Computed values

## 2H-niobium diselenide, O substitutional on Se, on 1 of 16 sublattice sites
r²SCAN+D3(BJ) results
remark: doubtful: the cells may differ in a second way, such as a distortion that only some of them made, so their differences needn't come from the stated change
density of states within about 0.4 eV of the Fermi energy: 0.665 states/eV per atom

## Ba2LaTaO6 [C2/m, No. 12], In substitutional on Ta, on 1 of 4 sublattice sites
r2SCAN results
net spin magnetization integrated over the cell: 2 μB
highest spin magnetic moment among all atomic sites: 0.244 μB

## V6RhCu [Pm-3], Pt substituting for Rh, 1 in 4
r2SCAN results
density of states within about 0.4 eV of the Fermi energy: 1.031 states/eV per atom

## (001) TaW6 surface [I4/mmm, No. 139], 11.1-Å-thick slab
EAM (force field) results
specific surface energy: 3.01 J m-2

## β-quartz germania
LAK results
calculated band gap: 4.01 eV
experiment: GeO2 (rutile, P42/mnm): band gap = 4.6 eV (single crystal, spectroscopic ellipsometry)

## TiVAl2 [P4/mmm, No. 123], Nb substitutional on Ti, on 1 of 9 sublattice sites
r²SCAN+D3(BJ)-ATM results
substitutional energy: 0.15 eV

## Sn5Se5S [C2/m], (100) surface, 18.3 Å film
HSE06 results
density of states within about 0.2 eV of the Fermi energy: 0.295 states/eV per atom

## K2NaScF6, (100) slab, approximately 12 Å thick
HISS results
CBM depth below vacuum: 1.20 eV